DFT results

Li4Ge5O12 (P-1), (111) surface / DFT-r2SCAN / surface energy 0.93 J/m²
PdBe7Sn8As16 (I-4) / r2SCANh / density 5.36 g/cm³ / energy above competing phases 47 meV/atom
BiAl2Se4 (P4/nnc, No. 126), (100) surface / DFT-r2SCAN / surface energy 0.24 J/m²
CsPrHgTe3 (Cmcm) / r2SCAN+rVV10 / formation energy -1.21 eV per atom
monoclinic FePO4 (P21/c) / r2SCAN+U / volume 13.9 Å³ per atom [experiment: volume = 13.69 Å³/atom (295 K, diffraction)]
NaBC (P6_3/mmc, No. 194) / DFT-r2SCAN / density 2.68 g/cm³ / energy above competing phases 24 meV/atom / cohesive energy 5.08 eV/atom
coesite (SiO2) (C2/c), start: r²SCAN / G0W0 from r2SCAN / least direct gap by G0W0 from r2SCAN 9.75 eV / excess of the least direct gap over the band gap by G0W0 from r2SCAN 0.21 eV [experiment: SiO2 (P42/mnm): optical gap = 8.75 eV (single crystal, 290 K, optical absorption threshold)]
KP (P212121) / DFT-r2SCAN / shear modulus 11 GPa / Young's modulus 28 GPa
GeSiON2 (Cm, No. 8) / evGW0 / calculated band gap 6.42 eV
Pt3P2S8 (P-3m1, No. 164) / DFT-HSE06 / calculated least direct gap 2.93 eV / calculated band gap with spin-orbit coupling 2.58 eV
ScGeO3 (P-31m, No. 162), ion: Cu, by: interstitial, directions: 1 / a search for hops corrected in HSE06 (with a learned potential, which alone relaxed some or all structures) / migration barrier for interstitial Cu along the easiest path, by HSE06 0.381 eV
Hf36CuSi17C18 (P-6m2, No. 187) / DFT-r2SCAN / formation energy -0.83 eV per atom
CuHf6N4 (R-3m, No. 166) / DFT-r2SCAN / net magnetic moment 0.00 μB per atom
ZnInAsSe (R3m, No. 160), Pd_i / r2SCAN+rVV10, against HSE06's band edges / defect's donor level, below the conduction-band bottom 0.65 eV / defect's deepest level, from the nearer band edge 0.37 eV
D019 Ti3Ga (P63/mmc) / DFT-r2SCAN / density 5.47 g/cm³ / energy above competing phases 0 meV/atom / states at Fermi level 0.60 per eV per atom
Ni3Pt2 (P-1) / DFT-r2SCAN / shear modulus 86 GPa / Young's modulus 229 GPa